Q: What does DFT-PBEsol give for Co2Ni3Si10 (I4/mmm, tetragonal)?
A: The mean atomic volume is 13 A^3/atom.

Task: estimate the PET-MAD-S 1.6 (machine-learned potential) result for Y3Ru (Pnma) (-2% biaxial strain in the (001) plane).
Answer: strain energy per atom 5.868 meV per atom and average in-plane stress (tensile positive) -1.797 GPa

Task: estimate the DFT-PBEsol result for Li8VO6 (R-3) (at 9 GPa).
Answer: mean density of states in a window of roughly ±0.4 eV centred on E_F 0.239 states/eV per atom, DOS spin polarization near E_F 99.49 % and maximum atom-resolved spin moment 0.945 μB

Task: estimate the PET-OMat-S (machine-learned potential) result for W2VSi6 (C2/m, monoclinic).
Answer: E_f -0.4 eV/atom

Q: What does DFT-PBEsol give for Ti3SiSe8 (C2/m, monoclinic)?
A: The cell length a is 11.05 Å, the b lattice parameter is 7.137 Å, the cell length c is 6.266 Å, the D_calc is 5.399 g/cm3, the average nearest-neighbor distance is 2.481 Å and the β (conventional cell) is 90.97 deg.

Q: What does DFT-PBE give for beta-NiZn (Pm-3m, cubic)?
A: The mean density of states in a window of roughly ±0.2 eV centred on E_F is 0.599 states/eV per atom and the mean carrier speed at the Fermi energy is 4.432 10⁵ m/s.

Q: What does DFT-PBE give for TiCu (R-3m, rhombohedral)?
A: The E_f is 0.1 eV/atom.
As measured, TiCu (P4/nmm) has a formation enthalpy of -0.1153 eV/atom (calorimetry).

Task: estimate the r2SCAN+D3(BJ) result for GeBr4 (P21/c).
Answer: computed VBM–CBM gap 3.4 eV

Task: estimate the MACE-MPA-0 (machine-learned potential) result for Ir3Pb2Se2 (R-3m, rhombohedral) (remark: doubtful: it relaxed to a cell whose proportions differ from the given one's by over 8%).
Answer: lowest optical phonon frequency at Γ (imaginary shown as negative) -51.84 cm-1

Task: estimate the vdW-DF-cx result for ordered Mg0.5Hg0.5Se (P3m1, trigonal) (ε = -2.25% along [1-100], all other strain components zero).
Answer: computed VBM–CBM gap 0.4 eV

Task: estimate the DFT-PBE result for ordered AgIn0.5Ga0.5S2 (I-4, tetragonal) (uniaxial strain ∥ [001]: -2.4%).
Answer: average Poisson strain 0.976 %

Q: What does PBE+D3 give for rocksalt strontium monosulfide (Fm-3m, cubic)?
A: The mean high-frequency relative permittivity is 4.675, the orientationally averaged refractive index in the long-wavelength limit is 2.162 and the refractive index difference n_e − n_o is 0.000.
Experimentally, it has an electronic permittivity of 4.36 (rock-salt) and a refractive index of 2.107 (B1, at 589 nm).